Crystal	Symmetry	System	Method	Remark	Result	lab value
rhombohedral Nb2Ru3Co	R-3m	-	MACE-MPA-0 (machine-learned potential)	-	E_form -0.09 eV per atom	-
orthorhombic NiPtSn8	C222	-	r²SCAN	-	cell volume per atom 23.4 A^3/atom	-
rutile VO2	P42/mnm	-2.25% uniaxial strain along [110]	PBEsol	-	cell volume per atom 9.5 A^3/atom	unstrained VO2 (P42/mnm): volume 9.77 Å³/atom (diffraction)
orthorhombic MnPdCo3Ni3	Amm2	-	r²SCAN	-	density of electronic states g(E) within roughly 0.2 eV on either side of the Fermi level 0.748 states/eV per atom; spin polarisation near the Fermi level -62.12 %; max. atomic spin moment ms 3.490 Bohr magnetons	-
monoclinic MnFe	C2/m	-	r²SCAN	-	cell volume per atom 10.2 A^3/atom	-
tetragonal Mg3CoAu2	P4/mmm	-	r²SCAN	-	bulk elastic modulus 98 GPa	-
tetragonal YTi2Co3	P4/mmm	in the YHf2Co3 lattice	MS2	doubtful	magnetic moment per atom 0.39 μB per atom	-
trigonal InSe2	P-3m1	-	LDA	-	cell volume per atom 22.6 A^3/atom	-
Cd3ZnSTe3	R3m	-	PBEsol	-	theoretical electronic band gap 0.26 eV	-
triclinic K2SrZn2Se3S	P-1	-	SevenNet-0 (machine-learned potential)	-	E_form -1.22 eV per atom	-
hexagonal Cu6Sn2BiSb	P-6m2	-	r²SCAN	doubtful: the k-mesh, or the interpolation on it, may be too coarse	density of electronic states g(E) within roughly 0.2 eV on either side of the Fermi level 0.312 states/eV per atom	-
hexagonal HfAuZn4	P6/mmm	uniaxial strain ε = -1.6% along [0001]	PBEsol	-	density of electronic states g(E) within roughly 0.2 eV on either side of the Fermi level 0.346 states/eV per atom; strain-induced change in total energy 2.612 meV/atom; uniaxial stress σ (positive in tension) -2.842 GPa	-
tetragonal Mn3PtN	P-4m2	-	mBEEF	-	magnetic moment per atom 0.00 μB per atom	-
rhombohedral InAlPSb	R3m	-	r²SCAN	-	E_form -0.28 eV per atom	-
Pt3SSe3Te2	Cm	+2% biaxial strain in the (001) plane	HSE06	-	theoretical electronic band gap 0.00 eV	-
tetragonal TaCu4Al3	P4/mmm	-	HSE06	-	density of electronic states g(E) within roughly 0.2 eV on either side of the Fermi level 0.194 states/eV per atom	-
orthorhombic Ba3CaS4	Pmma	-	HSE06	-	ρ_calc 3.923 g/cm^3; average nearest-neighbor distance 3.023 Å; unit-cell parameter a 6.278 Å; b-axis length 6.273 Å; cell length c 12.47 Å	-
monoclinic HfTaSe4	C2/m	-	MS-PBEl	-	density of electronic states g(E) within roughly 0.2 eV on either side of the Fermi level 0.345 states/eV per atom	-
InSiO3	P-31m	-2% uniaxial strain along [1-100]	LDA	-	conduction-band effective mass 0.32 m₀	-
trigonal Fe2Sn	P-3m1	-	WC	-	magnetic moment per atom 1.60 μB per atom	-
tetragonal Sc5Pt4Sn	P4/mmm	-	PBEsol	-	cell volume per atom 18.3 A^3/atom	-
monoclinic GaBiS	C2/m	+0.5% equibiaxial strain in (100)	rev-vdW-DF2	-	cell volume per atom 27.1 A^3/atom	-
orthorhombic carbon dioxide	Pbcn	-	HSE06+D3	-	cell volume per atom 15.5 A^3/atom	CO2 (Pa-3): volume 14.82 Å³/atom (150 K, diffraction)
FePt4Zn	P4/mmm	-4.5% biaxial strain in the (001) plane, other dimensions held	AM05	-	magnetic moment per atom 0.54 μB per atom	-
rhombohedral NaInS2	R-3m	-	HSE06@PBE	-	theoretical direct gap Eg,dir 3.004 eV	-
orthorhombic SbInO3	Pnma	under +2.4% shear between [010] and [001]	r²SCAN	-	strain-induced change in total energy 1.978 meV/atom; shear component of the stress tensor 1.955 GPa	-
cubic CuIr7	Fm-3m	-	r2SCAN-L	-	density of electronic states g(E) within roughly 0.4 eV on either side of the Fermi level 1.236 states/eV per atom	-
tetragonal BaAgPO4	I-4	-	vdW-DF-C09	doubtful: it relaxed to a cell whose proportions differ from the given one's by over 8%	cell volume per atom 18.2 A^3/atom	-
rocksalt tin monophosphide	Fm-3m	-	r²SCAN	-	theoretical electronic band gap 0.00 eV	-
trigonal Ta2W3Co4	P-3m1	-	BEEF-vdW	-	density of electronic states g(E) within roughly 0.2 eV on either side of the Fermi level 0.862 states/eV per atom; spin polarisation near the Fermi level -5.84 %; max. atomic spin moment ms 1.533 Bohr magnetons	-
orthorhombic La2InTe	Cmcm	-	PBEsol	-	density of electronic states g(E) within roughly 0.2 eV on either side of the Fermi level 0.750 states/eV per atom	-
monoclinic Hf2ZrO	Cc	+0.5% equibiaxial strain in (001)	HSE06	-	density of electronic states g(E) within roughly 0.2 eV on either side of the Fermi level 0.221 states/eV per atom; strain-induced change in total energy 0.825 meV/atom; average in-plane normal stress (+ tensile, − compressive) 1.474 GPa	-